First-principles data

We ran PET-OMat-S (machine-learned potential) on ScNiZn (Cmcm, orthorhombic) (remark: without LO-TO splitting) and found that its highest-frequency Γ mode without LO–TO splitting is 239 cm-1. We ran PBE on cubic CaSiO3 perovskite (Pm-3m) and found that its B0 is 215 GPa. Experimentally, it has a bulk modulus of 232 GPa (cubic perovskite, extrapolated to zero pressure, with K' = 4.8, multiple-anvil P-V-T). When MgCoO2 (Cm, monoclinic) is calculated with r2SCAN (remark: doubtful: it includes the strain energy of another functional's geometry), the enthalpy of formation is -2.04 eV atom⁻¹. We ran PET-MAD-S 1.6 (machine-learned potential) on Ag2InScO4 (P-3m1, trigonal) (+2% biaxial strain in the (0001) plane) and found that its strain energy is 7.456 meV atom⁻¹ and its mean biaxial stress (tension positive) is 4.061 GPa. We ran PBEsol on 413 MAX phase Ti4AlN3 (+2% biaxial strain in the (0001) plane, other dimensions held) and found that its strain energy is 13.99 meV atom⁻¹ and its mean biaxial stress (tension positive) is 9.861 GPa. We ran PW91 on rh-diindium trioxide and found that its mean atomic volume is 13.5 Å3/atom. When it is measured, the volume is 12.61 Å³/atom (diffraction). We ran PBEsol on anatase-type tin(IV) oxide and found that its theoretical minimum direct band gap is 1.864 eV. Measurements on SnO2 (P42/mnm) find a band gap of 3.5 eV (approximate). When In2NAs (P-4m2, tetragonal) is calculated with PBEsol, the average Fermi velocity is 2.732 10⁵ m/s, the G_Hill is 26.18 GPa, the Hill-averaged Young's modulus is 71.06 GPa, the single-crystal elastic constant C11 is 117.7 GPa, the single-crystal elastic constant C12 is 64.12 GPa and the single-crystal elastic constant C13 is 69.86 GPa.